When ScWO4 (space group #2) is calculated with HSE06+D3, the mean atomic volume is 11.2 Å³/atom.

When Hf36ZrSi17C18 (space group P-6m2) is calculated with DFT-r2SCAN, the mean atomic volume is 15.6 Å³/atom.

When Y2S (space group #129) is calculated with DFT-r2SCAN, the mean atomic volume is 25.9 Å³/atom.

When TbAgPb (space group #186) is calculated with DFT-r2SCAN, the mean atomic volume is 24.8 Å³/atom.

We ran r2SCAN+U on rutile-type iron(II) fluoride and found that its mean atomic volume is 12.3 Å³/atom. When it is measured, the volume is 12.16 Å³/atom (diffraction).

We ran DFT-r2SCAN on LiGeTaO5 (space group #15) and found that its mean atomic volume is 12.6 Å³/atom. Measurements on LiGeTaO5 (C2/c) find a volume of 12.53 Å³/atom (293 K, diffraction).

When GdNiZn (space group #62) is calculated with DFT-r2SCAN, the mean atomic volume is 17.8 Å³/atom.

We ran r2SCAN+U on Ca3Co16AlO32 (space group #5) and found that its mean atomic volume is 11.1 Å³/atom.